{"formula": "C40 VSi₂", "sg": "P6₂22, no. 180", "case": "(0001) face, slab thickness = 8.4 Å", "xc": "DFT-r2SCAN", "net magnetic moment [μB/atom]": 0.28}
{"formula": "ordered Si₂.₂₅Ge₀.₇₅N₄", "sg": "P1, no. 1", "case": "neutral N vacancy (site 6 of 16), supercell size: 28 atoms", "xc": "DFT-PBE", "remark": "doubtful", "net spin moment of the cell [μB]": 0.500, "largest spin moment on one atom [μB]": 0.082}
{"formula": "Cd4TeS3", "sg": "P-43m", "xc": "MACE-MPA-0+D3(BJ) (machine-learned potential)", "energy of mixing from CdS and CdTe in the F-43m structure [meV/atom]": 29.10}
{"formula": "Co3 Ru1 Si4", "sg": "R3, no. 146", "xc": "DFT-PBE", "lattice constant a [Å]": 6.384, "lattice constant c [Å]": 7.872}
{"formula": "Cl2 I4 K2 Re1", "sg": "I4/mmm, no. 139", "xc": "DFT-r2SCAN", "remark": "doubtful: it includes the strain energy of another functional's geometry", "energy of mixing from K2ReI6 and K2ReCl6 in the Fm-3m structure [meV/atom]": 10.08}
{"formula": "NbNi3", "sg": "Pmmn", "case": "(100) surface, 4.2 Å film", "xc": "DFT-r2SCAN", "surface energy [J/m2]": 2.36}
{"formula": "ordered GeS₀.₅Se₀.₅", "sg": "Pmc2₁, no. 26", "case": "two-dimensional structure, 4L", "xc": "PBE+rVV10L", "remark": "doubtful", "ionization energy [eV]": 4.43, "measured": "GeS0.5Se0.5 (alloy, Pnma): ionisation energy = 5.6 eV (XPS)"}
{"formula": "As1 Au1 Cu2 S4", "sg": "P4̄2m, no. 111", "case": "substitutional Ge on the As site, substitution level 1/4", "xc": "DFT-PBEsol", "lattice constant a [Å]": 5.398, "lattice constant c [Å]": 5.212, "mean distance from the doped site to its 4 nearest neighbours [Å]": 2.279, "change in volume per atom [%]": -0.887}
{"formula": "Br3 F3 Sc2", "case": "substitutional Se on the Br site in a sheet, substitution level 1/12", "xc": "HSE03", "calculated widest gap near the Fermi level [eV]": 2.103, "calculated gap between filled and empty levels [eV]": 1.634, "net spin moment of the cell [μB]": 1, "largest spin moment on one atom [μB]": 0.507}
{"formula": "Ga2AlSb3", "sg": "Imm2", "case": "(010) surface, 19.5 Å film", "xc": "PBE0@PBE", "ionization energy [eV]": 5.23}
{"formula": "ordered Mg₀.₅Zn₀.₅SiO₃", "sg": "R3, no. 146", "xc": "MACE-MPA-0 (machine-learned potential)", "formation energy [eV/atom]": -2.57}
{"formula": "YGa2", "sg": "P6/mmm", "case": "(11-20) surface, 6.4 Å film", "xc": "PET-OMAD-S (machine-learned potential)", "surface energy [J/m2]": 1.24}
{"formula": "S2 Tl1 Y1", "sg": "R3̄m, no. 166", "case": "neutral Cu interstitial, 28-atom cell, μi = μi(pure element)", "xc": "DFT-r2SCAN", "formation energy [eV]": 1.98}
{"formula": "Ag2 Cd1 Li1", "sg": "Fm3̄m, no. 225", "case": "(110) face, slab thickness = 9.1 Å", "xc": "r2SCAN+D4", "work function [eV]": 4.00}
{"formula": "Pd1 Pt1 Te2", "sg": "R3m, no. 160", "xc": "PET-OMAD-S (machine-learned potential)", "shear modulus (Hill average) [GPa]": 14.04, "Young's modulus (Hill average) [GPa]": 39.59, "elastic constant C11 [GPa]": 103.7, "elastic constant C12 [GPa]": 86.48, "elastic constant C13 [GPa]": 56.08, "elastic constant C33 [GPa]": 77.99}
{"formula": "C1 Hf2 N2 Ti1", "sg": "P3m1, no. 156", "xc": "DFT-PBE", "density of states within about 0.4 eV of the Fermi level [states/eV per atom]": 0.294}